Calculated properties

| Formula | Symmetry | Case | Method | Remark | Result | experiment |
|---|---|---|---|---|---|---|
| AlInNa2Se4 | #82 | - | DFT (r2SCAN) | without LO-TO splitting | highest zone-center phonon frequency 364 cm-1 | - |
| aluminum nitride | #136 | -1.5% [110] uniaxial strain | SCAN | - | volume 10.7 Å³/atom | unstrained AlN (P63mc): volume = 10.43 Å³/atom (diffraction) |
| zinc-blende GaSb | F-43m | - | PET-OMAD-S+D3(BJ) (machine-learned potential) | - | mean lattice thermal conductivity at 300 K 29.19 W/(m K); mean lattice thermal conductivity at 300 K with a single isotope of each element 29.98 W/(m K) | thermal conductivity = 40 W/(m K) (300 K) |
| Pd3PtGe2Si2 | #38 | - | DFT (PBEsol) | - | density of states within about 0.2 eV of the Fermi level 0.217 states/eV per atom; shear modulus (Hill average) 56.14 GPa; Young's modulus (Hill average) 151.1 GPa; Poisson's ratio (Hill average) 0.346; longitudinal speed of sound in a polycrystal 4.868 km/s; transverse speed of sound in a polycrystal 2.362 km/s | - |